Simulation summary

* Ca1 O5 Ru2 (#62): r2SCAN meta-GGA calculated least direct gap 0.60 eV
* Cl6 Gd2 K1 O5 Sr1 Y3 (#8): HSE06 hybrid DFT calculated least direct gap 0.94 eV, density 3.86 g/cm³, energy above competing phases 72 meV/atom
* Al1 Co1 Ge1 Mg1 O6 (#148): r2SCAN meta-GGA calculated least direct gap 2.37 eV
* Bi1 O6 Pa1 Th1 (#44): HSE06 hybrid DFT calculated least direct gap 3.96 eV
* 3R-CuCrO₂: HSE06 hybrid DFT calculated least direct gap 3.53 eV, density 5.61 g/cm³, energy above competing phases -61 meV/atom; vs measured: smallest direct gap 3.24 eV (powder, 295 K, diffuse reflectance)
* Cd1 Lu6 O12 Sn1 (#15): HSE06 hybrid DFT calculated least direct gap 4.16 eV, calculated band gap with spin-orbit coupling 4.07 eV, density 8.84 g/cm³, energy above competing phases 19 meV/atom
* K1 Mo1 O6 V1 (#8): HSE06 hybrid DFT calculated least direct gap 4.34 eV
* O15 Pd1 Te7 (#1): HSE06+D3 calculated least direct gap 2.24 eV, density 5.96 g/cm³, energy above competing phases 58 meV/atom
* CaSiN2 (Cmce): HSE06 hybrid DFT calculated least direct gap 3.42 eV; vs measured: CaSiN2 (Pbca): optical gap 4.5 eV (at an unstated temperature, by diffuse reflectance)
* Lu3 Mg1 N5 Zr1 (#156): HSE06 hybrid DFT calculated least direct gap 2.36 eV
* Al1 Cu1 In1 Te4 (#4): r2SCAN+rVV10 calculated least direct gap 0.37 eV
* SiBi (P63/mmc): r2SCAN meta-GGA calculated least direct gap 0.85 eV